First-principles data

## Ba$_3$GaZn$_3$ in P-1, Zr atom occupying a Ba lattice site (Zr$_\text{Ba}$) (7-fold site), 1 of 12 replaced
PET-OMAD-S (machine-learned potential) results
energy of substitution: 1.5 eV

## tin monosulfide(001) in P4/nmm, 11.8 Å slab
HISS results
remark: doubtful: it includes the strain energy of another functional's geometry
surface formation energy: -0.2 J m⁻²

## kesterite-type copper zinc germanium sulfide, Sn atom occupying a Ge lattice site (Sn$_\text{Ge}$), 1 of 4 replaced
HSE06 hybrid DFT results
theoretical largest gap near E$_F$: 1.783 eV
theoretical energy gap between occupied and unoccupied states: 1.783 eV
experimental value: undoped Cu2ZnGeS4 (I-4): band gap 2.25 eV (single crystal, spectroscopic ellipsometry at room temperature)

## ordered Ga$_{0.75}$Al$_{0.125}$In$_{0.125}$Se$_{0.5}$S$_{0.5}$ in Cm
HSE06+D3(BJ) results
theoretical VBM–CBM gap: 2.0 eV

## Ag$_7$Au$_4$Sb(100) in C2/m, 13.0 Å slab
DFT (PBEsol) results
theoretical VBM–CBM gap: 0.0 eV

## Ta2NbNi3Al6 in Cm, neutral Ni-on-Al antisite (site 1 of 6), 36-atom cell
HSE06 hybrid DFT results
density of states within about 0.4 eV of the Fermi energy: 0.459 states/eV per atom

## InGa5P6 in Pm, neutral Li interstitial, 24-atom cell, from the pure elements
r2SCAN meta-GGA results
formation energy: 0.7 eV

## HfSe$_8$TaZr$_2$ in P2/m
DFT-LDA results
density of states within about 0.4 eV of the Fermi energy: 0.334 states/eV per atom